| crystal | space group | system | method | remark | result | measured |
|---|---|---|---|---|---|---|
| Ba2HFI2 | P-4m2 | - | optB88-vdW | - | lowest optical phonon frequency at Γ (imaginary shown as negative) 67.29 cm^-1 | - |
| BaZnGe | P63/mmc | - | HSE06 | without LO-TO splitting | top zone-centre optical mode 189 cm^-1 | - |
| Ta$_5$Pt | Cmmm | - | PBEsol | - | elastic-constant Debye temperature T$_D$ 273.6 K | - |
| monoclinic silver(I) carbonate | - | at 12 GPa | PBEsol | - | bulk modulus 143 GPa | - |
| MgYCuP2 | Cm | - | HSE06 | - | mean atomic volume 19.0 Å3/atom | - |
| K2LaYO4 | P2/m | +2.25% shear strain between [010] and [001] | DD-RSH-CAM | - | theoretical direct gap E$_g$,dir 6.849 eV | - |
| Hf$_3$Nb$_5$Ru$_4$ | I4/mmm | - | HSE06 | - | mean atomic volume 17.2 Å3/atom | - |
| Rb2CaMgBi2 | P-4m2 | - | SOGGA | doubtful | ⟨ε$_∞$⟩ 8.905; directionally averaged long-wavelength refractive index 2.984 | - |
| Li3Tl2Br5 | C2/m | +1% biaxial strain in the (001) plane | r2SCAN | - | static ε$_r$ 17.0 | - |
| Y$_2$GaSi$_2$ | P4/mbm | - | LDA (VWN) | doubtful: the k-mesh, or the interpolation on it, may be too coarse | near-Fermi-level density of states (DOS, window half-width ≈ 0.2 eV) 0.402 states/eV per atom | - |
| ordered MgSe$_{0.5}$Te$_{0.5}$ | P$\bar{4}$m2 | - | HSE06 | - | theoretical VBM–CBM gap 2.81 eV | - |
| SrCu$_2$Se$_2$ | P$\bar{3}$m1 | - | RPA@r2SCAN | - | E$_{form}$ -1.05 eV per atom | - |
| ordered Cd$_{0.2}$Zn$_{0.8}$S | R3m | shear strain of +1.8% between the [0001] and [11$\bar{2}$0] directions | r2SCAN+D3(BJ) | - | theoretical VBM–CBM gap 2.09 eV | Cd0.2Zn0.8S (alloy, F-43m): band gap = 3.25 eV (film, 190 nm, optical absorption) |
| ordered Mg$_{0.25}$Cd$_{0.75}$ | I4/mmm | - | HSE06 | - | mean atomic volume 21.8 Å3/atom | Mg0.25Cd0.75 (P63/mmc): volume = 21.22 Å³/atom (diffraction) |
| K$_3$H$_2$Cl | P$\bar{3}$m1 | - | PBEsol+D3(BJ)-ATM | - | mean atomic volume 23.6 Å3/atom | - |
| Cs2AuBr | R-3m | - | HSE06 | - | mean atomic volume 50.8 Å3/atom | - |
| ZnMnO3 | R-3 | - | DSH | - | largest local magnetic moment (spin contribution) 2.970 μB | - |
| MoWN | Pmmn | - | r2SCAN | - | near-Fermi-level density of states (DOS, window half-width ≈ 0.4 eV) 0.340 states/eV per atom; frequency of the highest optical mode at Γ in the computed cell 580.9 cm^-1; enthalpy of mixing ΔH$_{mix}$ from the Pmmn end members Mo$_2$N and W$_2$N 9.442 meV atom⁻¹ | - |
| InSnSb2 | R-3m | - | PBEsol | - | average Fermi velocity 9.877 10⁵ m/s; isotropic shear modulus μ (Hill approximation) 21.77 GPa; Hill-averaged Young's modulus 58.02 GPa; elastic stiffness c11 88.03 GPa; elastic stiffness c12 35.21 GPa; elastic stiffness c13 50.16 GPa | - |
| ZnGa$_3$Si$_4$ | Imm2 | - | r2SCAN | doubtful: it includes the strain energy of another functional's geometry | E$_{form}$ 0.41 eV per atom | - |
| Ga$_2$ZnGeO$_6$ | R3 | - | r2SCAN+D3(BJ)-ATM | - | mean atomic volume 9.7 Å3/atom | - |
| Co$_2$Ni$_3$Ag | P4/mmm | (001) plane strained biaxially by -0.75% | PBEsol+DMFT | - | theoretical VBM–CBM gap 0.00 eV | - |
| InSnF$_5$ | Immm | (001) plane strained biaxially by -0.75% | r2SCAN | - | largest F–ligand distance in the first coordination shell 2.045 angstrom; out-of-plane strain ε$_⊥$ for the (001) orientation 0.177 % | - |
| Gd$_3$CoSn | Pm$\bar{3}$m | - | PBEsol | without LO-TO splitting | top zone-centre optical mode 170 cm^-1 | - |